Within r2SCAN, PON (I212121) is found to have a ΔH_f of -1.28 eV/atom. Measurements on PON (alloy, I-42d) find a formation enthalpy of -371.7 kJ/mol (298 K, high-temperature solution calorimetry in sodium molybdate melt).
Within r2SCAN, ZrV₂H₄ (Fd3̄m) (non-spin-polarized) is found to have a ΔH_f of -0.37 eV/atom.
Within r2SCAN, V₃IrB₄ (P6̄m2) is found to have a ΔH_f of -0.70 eV/atom.
Within r2SCAN, Li₃In₄Ge₄ (P4̄3m) is found to have a ΔH_f of -0.25 eV/atom.
Within r2SCAN, YZrB₄ (P6/mmm) is found to have a ΔH_f of -0.85 eV/atom.
Within PBEsol, Ba₃NbN₃ (P6₃/m) is found to have a ΔH_f of -0.82 eV/atom.
LiBiS₂ (Fd3̄m) was studied in r²SCAN+D4, where its ΔH_f equals -0.86 eV/atom.
Within r2SCAN, Pb2Si5N8 (Pmn21) is found to have a ΔH_f of -0.93 eV/atom.
La4Lu (R-3m) was studied in r2SCAN, where its ΔH_f equals 0.03 eV/atom.
Within r2SCAN, SrDyAlO₄ (I4mm) is found to have a ΔH_f of -3.47 eV/atom.
LiCu₂P₂ (I4/mmm) was studied in PBE, where its ΔH_f equals -0.34 eV/atom.
Within rev-vdW-DF2, hexagonal barium zirconium selenide (P6₃/mmc) is found to have a ΔH_f of -1.66 eV/atom.
Within r²SCAN+rVV10, Cs₂Cl₃ (P4₂/mnm) is found to have a ΔH_f of -1.83 eV/atom.
Within r²SCAN+rVV10, TlGeI₂Cl (Cmc2₁) is found to have a ΔH_f of -0.67 eV/atom.
CsY(CO₃)₂ (R3̄m) was studied in HSE06, where its ΔH_f equals -2.25 eV/atom.
Within r2SCAN, platinum digermanide (Fm3̄m) is found to have a ΔH_f of -0.27 eV/atom.
Within r2SCAN, ScAuGe (F-43m) is found to have a ΔH_f of -0.78 eV/atom.
Within r2SCAN, CsTaB₂O₆ (P6̄2m) is found to have a ΔH_f of -2.76 eV/atom.
ZnCrF₈ (R3̄) was studied in r²SCAN+rVV10, where its ΔH_f equals -2.14 eV/atom.
YB3O6 (Ibam) was studied in r²SCAN+rVV10, where its ΔH_f equals -3.00 eV/atom.
tantalum tetratelluride (P4/mcc) was studied in optB86b-vdW, where its ΔH_f equals -0.24 eV/atom.
Y₂CuAl (Fm3̄m) was studied in r2SCAN, where its ΔH_f equals -0.31 eV/atom.
Within r2SCAN, LaTiGe₃ (P6₃/mmc) is found to have a ΔH_f of -0.78 eV/atom.
Hf₂NS (P6₃/mmc) was studied in r2SCAN, where its ΔH_f equals -1.65 eV/atom.
Within r2SCAN, Li₅NCl₂ (R3̄m) is found to have a ΔH_f of -1.27 eV/atom.
Within r2SCAN, Ni(CN)₂ (Fmm2) is found to have a ΔH_f of 0.29 eV/atom. In experiments on Ni(CN)2 (phase not stated), the formation enthalpy is 30.5 kcal/mol (298 K, precipitated).
TlInSnTe₄ (I222) was studied in r²SCAN+rVV10, where its ΔH_f equals -0.32 eV/atom.
Within r2SCAN, CaMgPd₂ (P4/mmm) is found to have a ΔH_f of -0.65 eV/atom.
Within r2SCAN, NaTl₄ (I4/mmm) is found to have a ΔH_f of 0.02 eV/atom.
Within r²SCAN+rVV10, hexagonal GST124 is found to have a ΔH_f of -0.10 eV/atom. As measured, it has a formation enthalpy of -79.14 kJ/mol (layered tetradymite-like, 298 K, silver-saturated, extrapolated from 455-505 K, EMF of galvanic cells).
Li₄CuSbO₅ (C2/m) was studied in r2SCAN, where its ΔH_f equals -1.78 eV/atom.
Within r2SCAN, CuScSeS (C2/m) is found to have a ΔH_f of -1.39 eV/atom.